Task: estimate the DFT (LDA) result for Cu2Pt3Ba (P6/mmm).
Answer: mean atomic volume 17.2 A^3/atom

Task: estimate the PET-OMat-S (machine-learned potential) result for GaInHf6N (P3m1).
Answer: ΔHf -0.56 eV atom⁻¹

Q: What does DFT-PBEsol give for Al4Au2Pd (R-3m) (remark: without LO-TO splitting)?
A: The highest phonon wavenumber at q = 0 (without LO–TO splitting) is 309 1/cm.

Task: estimate the DFT-r2SCAN result for Al3Cu3Ag (I4mm) (using the AgCu3In3 cell parameters).
Answer: calculated band-gap energy 0.00 eV

Q: What does WC give for BaTeWO6 (P3)?
A: The mean atomic volume is 16.2 A^3/atom.

Task: estimate the AM05 result for La2CrAlO6 (P4/mmm) (on the lattice of Ac2CrAlO6).
Answer: highest spin moment of any atom 2.645 μ_B

Task: estimate the DFT-PBEsol result for Ni3Mo (Pmmm).
Answer: compression modulus 249 GPa

Task: estimate the MACE-MPA-0 (machine-learned potential) result for ScCoBC (Pmc21).
Answer: compression modulus 156 GPa

Task: estimate the MACE-MPA-0 (machine-learned potential) result for MgMn4Se2Te3 (I-4m2).
Answer: elastic stiffness coefficient c44 16.12 GPa, ν (Hill average) 0.354, polycrystalline P-wave velocity 3.715 km/s, polycrystalline shear wave velocity 1.768 km/s and θD^el 189.3 K

Q: What does r²SCAN+D3(BJ) give for Au3Rb2CsSb2 (R-3m)?
A: The ΔHf is -0.55 eV atom⁻¹.

Task: estimate the RPA@r²SCAN result for Pb2NbTiAs2 (P4mm).
Answer: ΔHf 0.04 eV atom⁻¹

Task: estimate the DFT-PBEsol result for beta′-RuTa (+0.75% uniaxial strain parallel to [001]).
Answer: reflectance at 589 nm 53.39 %, real part of the complex refractive index at 589 nm 4.293, imaginary refractive index (589 nm) 2.971, real part of the complex refractive index at 193 nm 1.331 and imaginary refractive index (193 nm) 3.204

Task: estimate the MACE-MPA-0 (machine-learned potential) result for ZrMn2Zn3 (P4/mmm).
Answer: ΔHf -0.08 eV atom⁻¹

Task: estimate the MS-B86bl result for Cs2ThI6 (Fm-3m).
Answer: mean atomic volume 59.3 A^3/atom

Task: estimate the DFT-HSE06 result for Pd2Pt7La3 (R-3m).
Answer: ΔHf -1.07 eV atom⁻¹

Task: estimate the GFN1-xTB (tight binding) result for InGaAlP3 (P3m1).
Answer: mean atomic volume 23.1 A^3/atom

Task: estimate the PET-OMat-S (machine-learned potential) result for MgFeMnV (P-43m).
Answer: GH 50.66 GPa, polycrystalline Young's modulus (Hill) 120.5 GPa, highest zone-center phonon frequency of the computed cell 332.7 1/cm, E − E(F-43m ordering) -71.22 meV/atom, ν (Hill average) 0.190 and polycrystalline P-wave velocity 4.846 km/s

Task: estimate the DFT (LDA) result for 4H-germanium carbide (-3% uniaxial strain parallel to [0001]).
Answer: direction-averaged hole mass mh (harmonic mean) 0.398 m_e

Q: What does DFT-PBEsol give for Sn3GeO4 (P2/c)?
A: The D_calc is 6.077 g/cm3, the nearest-neighbor distance averaged over all atoms is 2.073 Å, the cell parameter a is 6.524 Å, the b-axis length is 6.886 Å, the c-axis length is 5.995 Å and the interaxial angle β in the conventional cell is 90.45 degrees.

Q: What does DFT-HSE06 give for Fr3HBr2 (P-3m1) (using the Fr3HCl2 cell parameters)?
A: The calculated band-gap energy is 3.65 eV.

Task: estimate the MACE-MPA-0 (machine-learned potential) result for Ba2Co2Rh2As3P (C2) (at 4.5 GPa).
Answer: mean atomic volume 19.5 A^3/atom

Task: estimate the PBEsol+D3(BJ) result for CdKRbO2 (I4mm).
Answer: average electron effective mass 0.66 m_e

Q: What does PET-OMAD-S (machine-learned potential) give for BiZr (P213)?
A: The compression modulus is 92 GPa.

Task: estimate the DFT-PBEsol result for TiLa3O4Cl5 (Pnma) ((100) plane strained biaxially by -3%).
Answer: average electron effective mass 2.13 m_e

Task: estimate the DFT-PBEsol result for delafossite CuInO2 (R-3m) (-1% uniaxial strain along [1-100]) (remark: without LO-TO splitting).
Answer: highest phonon wavenumber at q = 0 (without LO–TO splitting) 657 1/cm
Measurements on unstrained CuInO2 (3-layer polytype, R-3m) find a highest zone-centre phonon of 678 cm⁻¹ (powder, Raman).

Q: What does v2-sregTM give for Nb3B4 (Immm) (+2.4% biaxial strain in the (010) plane, other dimensions held)?
A: The electronic density of states near the Fermi level (within about 0.2 eV) is 0.305 states/eV per atom.

Task: estimate the rev-vdW-DF2 result for Pt3TcO6 (Cmmm) ((010) plane strained biaxially by +3%).
Answer: mean atomic volume 11.9 A^3/atom

Q: What does DFT-HSE06 give for Ag2KPCl6 (R3) ((0001) plane strained biaxially by +1%)?
A: The cell parameter a is 7.405 Å, the c-axis length is 20.18 Å, the D_calc is 2.591 g/cm3, the nearest-neighbor distance averaged over all atoms is 2.415 Å, the d_min(Ag–first shell) is 2.503 Å and the longest center-to-vertex distance in the Ag coordination polyhedron is 3.328 Å.

Q: What does DFT (LDA) give for Ge5Se7 (C2/m) (ε = +3% along [100], all other strain components zero) (remark: doubtful)?
A: The electronic density of states near the Fermi level (within about 0.4 eV) is 0.329 states/eV per atom.

Q: What does DD-RSH-CAM give for TiMnCl6 (R-3) ([11-20], [0001] shear strain component = +3.38%)?
A: The calculated band-gap energy is 3.71 eV.

Task: estimate the DFT (LDA) result for Al2Sr (P6/mmm) (using the SrGa2 cell parameters).
Answer: calculated band-gap energy 0.00 eV

Task: estimate the PBEsol+SOC result for FeMnGe2 (P4/mmm) (using the MnFeSi2 cell parameters).
Answer: magnetic moment 0.11 μB per atom